Calculated properties

Q: What does rSCAN give for HgTi2N2 [P4mm, no. 99] (remark: doubtful: it includes the strain energy of another functional's geometry)?
A: The E_form is -0.99 eV atom⁻¹.

Q: What does DFT-PBEsol give for Al3PAsSb [Cm] (remark: without LO-TO splitting)?
A: The highest optical phonon frequency at Γ is 413 cm⁻¹.

Task: estimate the HSE06@PBE result for Al2PAs [R3m] (+4.5% biaxial strain in the (0001) plane, other dimensions held).
Answer: calculated energy gap 2.09 eV

Task: estimate the MACE-MPA-0 (machine-learned potential) result for FeMnB2 [I-4m2].
Answer: bulk elastic modulus 251 GPa

Task: estimate the DFT-PBE result for InI [P63/mmc, no. 194].
Answer: E_form -0.53 eV atom⁻¹
Experimentally, InI (Cmcm) has a formation enthalpy of -116.3 kJ/mol (298 K).

Q: What does DFT-PBEsol give for B2 PdMn (+1% biaxial strain in the (001) plane)?
A: The ρ is 9.542 g cm⁻³, the avg. NN distance r_NN is 2.633 Å, the distance from manganese to the closest atom in its first coordination shell is 2.633 Å, the longest Mn bond length in the first coordination shell is 2.633 Å and the ε_⊥ (normal to the (001) plane) is -2.977 %.

Q: What does GFN1-xTB (tight binding) give for AlGaIn4N6 [Cm, no. 8] (remark: without LO-TO splitting)?
A: The highest optical phonon frequency at Γ is 467 cm⁻¹.

Task: estimate the MACE-MPA-0 (machine-learned potential) result for Mo2Nb [P-3m1, no. 164].
Answer: G_H 93.05 GPa, polycrystalline Young's modulus (Hill) 251.3 GPa, elastic constant C11 399.2 GPa, elastic constant C12 209.1 GPa, elastic constant C13 236.4 GPa and elastic constant C33 362.8 GPa

Q: What does rigid-ion Morse (force field) give for Li2GeO3 [Cmc21, no. 36] (+1% biaxial strain in the (010) plane, other dimensions held) (remark: without LO-TO splitting)?
A: The highest optical phonon frequency at Γ is 910 cm⁻¹.

Q: What does WC give for LaFeAl2O6 [I-42m] (remark: not the ground state; doubtful: it includes the strain energy of another functional's geometry)?
A: The E_form is -2.80 eV atom⁻¹.

Task: estimate the DFT (LDA) result for Ga3In3N4As2 [P3m1, no. 156].
Answer: E_form -0.11 eV atom⁻¹

Task: estimate the DFT-r2SCAN result for Ta2Ni2Cd2O9 [P-3c1, no. 165].
Answer: highest spin magnetic moment among all atomic sites 1.690 μ_B

Q: What does SevenNet-0 (machine-learned potential) give for ZrHf3C2N2 [I4/mmm, no. 139] (-1.5% biaxial strain in the (001) plane)?
A: The volume per atom is 12.0 Å^3/atom.

Task: estimate the DFT-PBE result for TiN.
Answer: bulk elastic modulus 278 GPa
Measurements on TiN (Fm-3m) find a bulk modulus of 292 GPa.

Task: estimate the DFT-PBE result for a two-dimensional crystal of ordered Sb2Se0.5Te2.5 (+2% biaxial strain in its plane).
Answer: calculated direct band gap 0.871 eV

Task: estimate the RPBE result for NiPtFe2 [P2/m, no. 10] (+1.5% biaxial strain in the (001) plane, other dimensions held).
Answer: magnetic moment per atom 1.68 Bohr magnetons per atom

Task: estimate the DFT-HSE06 result for a two-dimensional crystal of ordered Hf0.5Ti0.5S2.
Answer: calculated direct band gap 1.260 eV

Q: What does DFT-PBEsol give for w-BN [P63mc, no. 186] (-1% biaxial strain in the (10-10) plane)?
A: The volume per atom is 5.8 Å^3/atom.
As measured, unstrained BN (F-43m) has a volume of 5.91 Å³/atom (diffraction).

Task: estimate the PET-OMAD-S (machine-learned potential) result for stannite Cu2ZnGeSe4 [I-42m].
Answer: volume per atom 21.4 Å^3/atom
Experimentally, it has a volume of 21.73 Å³/atom (diffraction).

Q: What does HSE03 give for InAs (+2% uniaxial strain along [001])?
A: The calculated energy gap is 0.21 eV.
When unstrained InAs (F-43m) is measured, the band gap is 0.35 eV (298 K).

Q: What does revPBE give for a two-dimensional crystal of Sn3Se5S (+1% biaxial strain in its plane) (remark: doubtful)?
A: The E_vac − E_CBM is 5.24 eV.

Q: What does DFT-PBEsol give for RbCsClI [P4mm, no. 99] (-3.6% biaxial strain in the (001) plane)?
A: The a is 4.811 Å, the cell length c is 7.866 Å, the ρ is 3.473 g cm⁻³, the avg. NN distance r_NN is 3.294 Å, the distance from rubidium to the closest atom in its first coordination shell is 3.152 Å and the longest Rb bond length in the first coordination shell is 3.455 Å.

Task: estimate the r2SCAN+D3(BJ) result for BiKO2 [R-3m, no. 166] (at 7.5 GPa).
Answer: volume per atom 15.9 Å^3/atom
In experiments on BiKO2 (C2/c) at ambient pressure, the volume is 18.92 Å³/atom (diffraction).

Q: What does PET-OMat-S (machine-learned potential) give for MgO (-1.6% biaxial strain in the (111) plane)?
A: The volume per atom is 9.4 Å^3/atom.
In experiments on unstrained MgO (Fm-3m), the volume is 9.34 Å³/atom (296 K, diffraction).